Simulation summary

intermetallic YCoIn5 [No. 123]
functional: r2SCAN meta-GGA
cell volume per atom: 22 Å³/atom

CdI2-type zirconium ditelluride
functional: r²SCAN+rVV10
cell volume per atom: 31 Å³/atom

intermetallic ThHg2Sn [No. 123]
functional: r2SCAN meta-GGA
cell volume per atom: 26 Å³/atom

lithium zirconium arsenide (LiZrAs) [No. 129]
functional: r2SCAN meta-GGA
cell volume per atom: 17 Å³/atom

Chevrel phase CaMo6S8
functional: r2SCAN meta-GGA
cell volume per atom: 19 Å³/atom

CsSn2(AsO4)3 [No. 167]
functional: r2SCAN meta-GGA
cell volume per atom: 15 Å³/atom

lanthanum cerium nitride (LaCeN2) [No. 166]
functional: r2SCAN meta-GGA
cell volume per atom: 17 Å³/atom

chalcopyrite BeGeP2
functional: r2SCAN meta-GGA
cell volume per atom: 17 Å³/atom

intermetallic Y2Ru [No. 140]
functional: r2SCAN meta-GGA
cell volume per atom: 24 Å³/atom

Th2CN [No. 166]
functional: r2SCAN meta-GGA
cell volume per atom: 18 Å³/atom

wolframite-type zinc tungstate
functional: r2SCAN meta-GGA
cell volume per atom: 11 Å³/atom
expt.: volume 11.07 Å³/atom (293 K, diffraction)

Mn3NiP2 [Pmc21]
functional: r2SCAN meta-GGA
cell volume per atom: 13 Å³/atom

intermetallic Tm2IrGa3 [No. 194]
functional: r2SCAN meta-GGA
cell volume per atom: 19 Å³/atom

CrB-type niobium monoboride
functional: r2SCAN meta-GGA
cell volume per atom: 11 Å³/atom
expt.: volume 11.39 Å³/atom (diffraction)

Ge2AsS2 [No. 12]
functional: rev-vdW-DF2
cell volume per atom: 24 Å³/atom

Bi2O2(SO4) [No. 15]
functional: r²SCAN+rVV10
cell volume per atom: 13 Å³/atom

intermetallic Mn4Co5Ga [No. 166]
functional: r2SCAN meta-GGA
cell volume per atom: 12 Å³/atom

Sr2ZnMoO6 [Fm-3m], no spin
functional: r2SCAN meta-GGA
cell volume per atom: 12 Å³/atom
expt.: Sr2ZnMoO6 (I4/m): volume 12.46 Å³/atom (diffraction)

tantalum aluminum carbide (Ta3Al2C) [No. 213]
functional: r2SCAN meta-GGA
cell volume per atom: 15 Å³/atom

magnesium manganese telluride (MgMnTe2) [No. 115]
functional: r2SCAN meta-GGA
cell volume per atom: 33 Å³/atom

yttrium cobalt boride (Y2Co7B3) [No. 191]
functional: r2SCAN meta-GGA
cell volume per atom: 12 Å³/atom

Sc3SbTe3 [No. 47]
functional: r2SCAN meta-GGA
cell volume per atom: 29 Å³/atom

Pb3Ti2O7 [I4/mmm]
functional: r²SCAN+rVV10
cell volume per atom: 13 Å³/atom

intermetallic Ti6PtGa [No. 200]
functional: r2SCAN meta-GGA
cell volume per atom: 16 Å³/atom